Computed values

Compound  Symmetry  System  measured  Method  Remark  Result
CoFe  Cmmm  -  Fe0.5Co0.5 (B2, Pm-3m): ordered moment = 3 μB (for Fe, ordered alloy, approximate value, polarised neutron diffraction)  RPBE  -  electronic density of states near the Fermi level (within about 0.2 eV) 0.785 states/eV per atom; average Fermi velocity 3.974 10⁵ m/s; spin polarisation in the vicinity of the Fermi level -63.26 %; largest single-site spin moment (m_max) 2.678 μ_B
CrSiTe3  R-3  sheet, 2 layers  -  rev-vdW-DF2  -  cleavage energy Ecl 0.3 J/m²
Zr₃HfSe₈  P3̄m1  two-dimensional crystal, thickness of 3 layers  -  r2SCAN+rVV10  -  IP 5.8 eV
rock-salt SnAs  Fm-3m  (001) surface, 14.3 Å film  -  RPBE+D3  doubtful  electronic density of states near the Fermi level (within about 0.2 eV) 0.413 states/eV per atom
β-SbO2  C2/c  -  SbO2 (Pna21): band gap = 3.26 eV (powder, UV-vis absorption at room temperature)  PBE+D3(BJ)  -  computed band-gap energy 2.1 eV
PtIr  P4/mmm  -  -  PBE  -  electronic density of states near the Fermi level (within about 0.4 eV) 1.373 states/eV per atom; isotropically averaged Drude plasma energy 8.326 eV; bare in-plane plasma frequency ωp,ab 8.130 eV; unscreened plasma frequency along c 8.706 eV; directionally averaged resistivity–mean free path product 4.037 10⁻¹⁶ Ω m²; ρ0λ within the basal plane 4.269 10⁻¹⁶ Ω m²
CdI2-type MnI₂  -  two-dimensional crystal, thickness of 3 layers  -  rev-vdW-DF2  not the ground state  EA 4.6 eV
molybdenite (MoS₂)  P6₃/mmc  (0001) biaxial strain, ε∥ = +1.5%  -  GFN1-xTB (tight binding)  -  computed widest band gap in the vicinity of the Fermi level 1.502 eV; computed occupied-unoccupied gap 1.502 eV
GaInTe₂  R3̄m  -  -  PBE  -  electronic density of states near the Fermi level (within about 0.4 eV) 0.430 states/eV per atom
rhombohedral BiI3  R-3  sheet, 1 layer  -  PBE+D3(BJ)  -  EA 3.9 eV
AlCuRhNi(110) slab  Pmm2  t_film = 4.3 Å  -  PBEsol  -  electronic density of states near the Fermi level (within about 0.2 eV) 1.006 states/eV per atom
Ga₃P₂As(112̄0) slab  P3m1  t_film = 7.9 Å  -  PBE  -  IP 5.2 eV
InLiRbCsCl₆  R3m  -  -  PBEsol  -  heat of formation -1.7 eV atom⁻¹
HfFe₂ZnO₆  R3  -  -  RPBE  -  largest single-site spin moment (m_max) 3.862 μ_B
Sn₂Ag₃Li₃  Pmmm  -  -  PBEsol  -  electronic density of states near the Fermi level (within about 0.4 eV) 0.318 states/eV per atom
SnZnO₃  C2/m  -  -  MACE-MPA-0+D3(BJ) (machine-learned potential)  -  incompressibility 128 GPa
NiFe(112̄0) slab  R3̄m  t_film = 7.6 Å  -  PBE  -  workfunction 4.2 eV
Sn₂SiGe₃  Cm  -  -  PBEsol  -  average volume per atom 26 Å3/atom
PdCoTe₄  P2/m  neutral Co vacancy, 24-atom simulation cell, with respect to the elemental phases  -  LDA  -  formation energy E_f 1.3 eV
Be₆Te₅S  Cm  -  -  PBEsol  -  total (electronic + ionic) dielectric constant 9
rutile SnO2  P42/mnm  (001) surface, 8.0 Å film  SnO2 (P42/mnm): band gap = 3.7 eV (n-type)  WC  -  computed band-gap energy 0.6 eV
CuAuI₂(112̄0) slab  P3m1  t_film = 4.4 Å  -  PBE  -  computed band-gap energy 1.7 eV
Al₂NiMn(110) slab  P4/mmm  t_film = 3.9 Å  -  LDA  -  nearest-neighbor distance averaged over all atoms 2.420 Å; separation of the film's two opposite outermost atomic planes 2.225 Å; minimum nearest-neighbour distance 2.414 Å
NiAs-type BiNi  -  As at the Bi position, substitution level 1/16  -  PBE  -  electronic density of states near the Fermi level (within about 0.4 eV) 0.606 states/eV per atom